DFT results

Within MS2, Heusler Ga₂LiRh is found to have a theoretical band gap of 0.00 eV. In the lab, it shows a band gap of 0 eV (a metal, no gap).
4H-carborundum in P6₃mc, #186 (biaxially strained by +1.5% in the (0001) plane) was studied in HSE06@PBE, where its theoretical band gap equals 3.13 eV. In experiments on unstrained SiC (4H, P63mc), the band gap is 3.2 eV (298 K).
Within PBE, MgCdZnO3 in Imm2 (+3% uniaxial strain along [100]) is found to have a theoretical band gap of 0.82 eV.
AgCs₄LiO₈V₂ in Cm, #8 (uniaxial strain ∥ [100]: +1.5%) was studied in AM05, where its theoretical band gap equals 3.14 eV.
ZnO in P42/mnm was studied in PBE, where its theoretical band gap equals 0.74 eV. In experiments on ZnO (P63mc), the band gap is 3.2 eV (bulk).
Within r2SCAN, Cu₄ScY₃ in Im3̄m, #229 (biaxially strained by +1% in the (111) plane) is found to have a theoretical band gap of 0.00 eV.
Within LDA, MoSi₆TaTi in P2, #3 is found to have a theoretical band gap of 0.00 eV.
Within LDA, PbPtSeTe in P4/mmm, #123 is found to have a theoretical band gap of 0.00 eV.
CdTe₂Zn in Cm, #8 was studied in optB88-vdW, where its theoretical band gap equals 0.85 eV.
Within PBE, As₅K₃O₉ in P31m, #157 is found to have a theoretical band gap of 3.07 eV.
Al₃N₄Sc in Pm3̄m, #221 was studied in GLLB-SC, where its theoretical band gap equals 4.15 eV.
Within HSE06@PBE, Ruddlesden-Popper Sr2SnO4 in I4/mmm (+1% biaxial strain in the (001) plane) is found to have a theoretical band gap of 4.40 eV. In experiments on unstrained Sr2SnO4 (Cmce), the optical gap is 4.6 eV (roughly, at an unstated temperature, by optical absorption).
cubic perovskite barium metatitanate was studied in GW (G0W0@PBE), where its theoretical band gap equals 2.92 eV. In the lab, it shows a band gap of 3.41 eV (thermal gap from high-temperature equilibrium conductivity (above 600 C), conductivity minimum vs PO2).
Within PBE+D3(BJ), Hf2ZrVSe8 in P-3m1 (+1% biaxial strain in the (0001) plane) is found to have a theoretical band gap of 0.00 eV.
Within WC, HfNb₂O₉Pb₃ in Cmmm, #65 ((001) biaxial strain, ε_∥ = +1%, ε_⊥ = 0) is found to have a theoretical band gap of 0.00 eV.
Within revPBE, CaMnTe₂ in C2/m, #12 (uniaxial strain ∥ [010]: -2.25%) is found to have a theoretical band gap of 0.52 eV.
Within PBE, Mg₃O₄Zn in Pm3̄m, #221 (uniaxial strain ∥ [110]: +1%) is found to have a theoretical band gap of 2.06 eV.
CS₂Ti₂ in I4/mmm, #139 (at p = 6 GPa) was studied in LDA, where its theoretical band gap equals 0.00 eV.
Within SCAN, AgZnH2 in P4/mmm is found to have a theoretical band gap of 0.00 eV.
Within PBE, In2PSb in P3m1 (at 2 GPa) is found to have a theoretical band gap of 0.00 eV.
Within WC, B₂FeZr₂ in P4/mbm, #127 (+3.6% [001]/[100] shear strain) is found to have a theoretical band gap of 0.00 eV.
Within HSE06@PBE, AsGa₈P₇ in F4̄3m, #216 ((111) biaxial strain, ε_∥ = +2.25%, ε_⊥ = 0) is found to have a theoretical band gap of 1.72 eV.
Within HSE06@PBE, AlGa₂LuO₆ in Cm, #8 is found to have a theoretical band gap of 4.71 eV.
Within rev-vdW-DF2, Mo3ReS5Se3 in P3m1 (+1.2% uniaxial strain along [11-20]) is found to have a theoretical band gap of 0.00 eV.